Simulation summary

Calculations on Sr3Bi2Nb3O14 [P-1] with r2SCAN meta-GGA (remark: the magnetic order is undecided) yield a largest atom-resolved magnetic moment of 0.13 μB and a magnetisation μ0M of 0.03 T.

With r2SCAN meta-GGA, we obtain for MgZrGa2 [P4/mmm] a volumetric mass density of 5.94 g cm⁻³, a decomposition energy (negative if stable) of 5 meV per atom, a cohesive energy Ec of 3.75 eV per atom and an electronic density of states at the Fermi level N(EF) of 0.27 per eV per atom.

Calculations on epsilon-Ag2V4O11 [C2/m] with r2SCAN meta-GGA yield an ε∞ (r2SCAN) of 6.59.

Calculations on perovskite GdScO3 with r2SCAN+rVV10 yield a largest atom-resolved magnetic moment of 6.85 μB, a magnetisation μ0M of 0.00 T and a ferromagnetic stabilization energy relative to the lowest competing magnetic order of -2 meV per magnetic atom.

Calculations on TlNi3O6 [Cmcm] with r2SCAN meta-GGA yield an atomic volume of 13.1 Å3/atom.

Calculations on half-Heusler TaRuSb with r2SCAN meta-GGA yield a volumetric mass density of 11.51 g cm⁻³, a decomposition energy (negative if stable) of -134 meV per atom and a cohesive energy Ec of 6.06 eV per atom.

Calculations on Mg2SnGeP4 [I-4] with r2SCAN+rVV10 yield a volumetric mass density of 3.24 g cm⁻³, a decomposition energy (negative if stable) of 10 meV per atom and a cohesive energy Ec of 3.56 eV per atom.

Calculations on BaIn2F8 [C2/m] with r2SCAN meta-GGA yield a κ_lat along the a axis at 300 K from the phonon Boltzmann equation in r2SCAN of 3.06 W/mK, a b-axis lattice thermal conductivity at 300 K from the Boltzmann transport equation with r2SCAN of 2.36 W/mK, a lattice thermal conductivity κL in the c direction at 300 K from the phonon BTE with the r2SCAN functional of 3.47 W/mK, a phonon mean free path at 50% cumulative lattice thermal conductivity at 300 K (BTE, r2SCAN) of 11.1 nm, a lattice contribution to the thermal conductivity at 300 K (directional average, single isotope per element, r2SCAN + BTE) of 2.94 W/mK and a proportion of heat-carrying phonon scattering due to four-phonon interactions in an r2SCAN BTE calculation at 300 K of 6.8 %.

With r2SCAN meta-GGA, we obtain for KGaH4 [Pnma] a total magnetic moment per atom of 0.00 μB/atom.

With DFT (PBEsol), we obtain for Hf2ZrC2 [C2/m] a ρ(300 K) of 18.8 uOhm cm.

Calculations on Sr2MgWO6 [I4/m] (gap: G0W0, wavelength: 532, height: 106) with r2SCAN with the gap of G₀W₀@r2SCAN, with independent particles yield a maximum refractive index over all polarization directions at a wavelength of 532 nm of 2.04.

Calculations on Th3P4-type La3Se4 with DFT (PBEsol) yield a volumetric mass density of 6.79 g cm⁻³, a decomposition energy (negative if stable) of -9 meV per atom and an electronic density of states at the Fermi level N(EF) of 0.92 per eV per atom.

Calculations on ScZr5N6 [C2/m] with r2SCAN meta-GGA yield a volumetric mass density of 6.79 g cm⁻³, a decomposition energy (negative if stable) of 7 meV per atom, a cohesive energy Ec of 7.10 eV per atom and an electronic density of states at the Fermi level N(EF) of 0.28 per eV per atom.

With r2SCAN meta-GGA, we obtain for α-cristobalite GeO2 [P41212] an incompressibility of 20 GPa. Experimentally, GeO2 (P42/mnm) has a bulk modulus of 259 GPa (single crystal, ultrasonics).

Calculations on CaCdO2 [R-3m] with HSE06 hybrid DFT yield a total magnetic moment per atom of 0.00 μB/atom.

With r2SCAN meta-GGA, we obtain for CaPdAlSi2 [I-4m2] a fraction of the positive contribution to thermal expansion canceled by modes with negative Grüneisen parameters at 300 K (r2SCAN) of 0.00 % and a r2SCAN full-QHA average linear CTE at 300 K of 15.4 ppm/°C.

Calculations on Ce3Al [P63/mmc] with r2SCAN meta-GGA yield an atomic volume of 26.4 Å3/atom. When it is measured, the volume is 29.27 Å³/atom (diffraction).

Calculations on scheelite-type ZrGeO4 with r2SCAN meta-GGA yield a rigidity modulus of 98 GPa and a modulus of elasticity in tension of 256 GPa.

Calculations on ErBiCl6 [C2] with r2SCAN+rVV10 (remark: 4f moments left out) yield a total magnetic moment per atom of 0.00 μB/atom.

Calculations on CaZn2O3 [Immm] with r2SCAN meta-GGA yield a total magnetic moment per atom of 0.00 μB/atom.

With r2SCAN meta-GGA, we obtain for Mn2Ni [Immm] a volumetric mass density of 7.14 g cm⁻³, a cohesive energy Ec of 3.90 eV per atom and an electronic density of states at the Fermi level N(EF) of 0.534 per eV per atom.

With r2SCAN meta-GGA, we obtain for the (01-12) surface of CuInAl4S8 [R3m] an E_surf of 0.38 J/m2.

Calculations on Na2In3Ge [P3m1] with r2SCAN meta-GGA yield a rigidity modulus of 19 GPa and a modulus of elasticity in tension of 48 GPa.

Calculations on defect chalcopyrite CdIn2Te4 with r2SCAN+rVV10 yield a static relative permittivity of 11.5.

With r2SCAN meta-GGA, we obtain for Cu2Ga2Se3S [C2] a κ_lat along the a axis at 300 K from the phonon Boltzmann equation in r2SCAN of 7.33 W/mK, a b-axis lattice thermal conductivity at 300 K from the Boltzmann transport equation with r2SCAN of 6.82 W/mK, a lattice thermal conductivity κL in the c direction at 300 K from the phonon BTE with the r2SCAN functional of 6.71 W/mK, a phonon mean free path at 50% cumulative lattice thermal conductivity at 300 K (BTE, r2SCAN) of 175.0 nm, a lattice contribution to the thermal conductivity at 300 K (directional average, single isotope per element, r2SCAN + BTE) of 7.05 W/mK and a proportion of heat-carrying phonon scattering due to four-phonon interactions in an r2SCAN BTE calculation at 300 K of 12.6 %.

With r2SCAN+rVV10, we obtain for AgZn2InS4 [I-42m] a formation energy from the elements of -0.75 eV per atom.

Calculations on MgBr2 [P-3m1] (temperature: 300) with r2SCAN+U+rVV10 yield a r²SCAN+U Boltzmann transport lattice thermal conductivity κ_lat along [001] at 300 K of 0.95 W/mK.

With r2SCAN+rVV10, we obtain for Pd5Ge(011) [C2/m] a work function φ of 4.88 eV.

With r2SCAN meta-GGA, we obtain for BaAu3Cd2 [Cmcm] an atomic volume of 24.9 Å3/atom.

Calculations on SmTi4N6 [Cmcm] with r2SCAN meta-GGA (remark: 4f moments left out) yield a total magnetic moment per atom of 0.00 μB/atom.

With r2SCAN, intrinsic part, bands filled at 300 K, we obtain for Zr3Ge2 [P4/mbm] a r2SCAN spin Hall conductivity with spin polarization parallel to the spin current of 27 ħ/e S/cm and a spin Hall conductivity (r2SCAN) of -208 ħ/e S/cm.

With Boltzmann equation in r2SCAN, we obtain for CaPtTeO6 [P312] an off-diagonal share of the lattice thermal conductivity at 300 K from r2SCAN Boltzmann transport of 1.08 %, a max-to-min anisotropy ratio of the phonon thermal conductivity at 300 K from r²SCAN BTE calculations of 3.50, a lattice thermal conductivity along the least conductive direction at 300 K (BTE, r2SCAN) of 5.54 W/mK, an average relative linewidth ⟨Γ/ω⟩ at 300 K from the r2SCAN phonon Boltzmann equation of 0.68 % and a mean phonon thermal conductivity at 300 K calculated with the r2SCAN functional of 14.8 W/mK.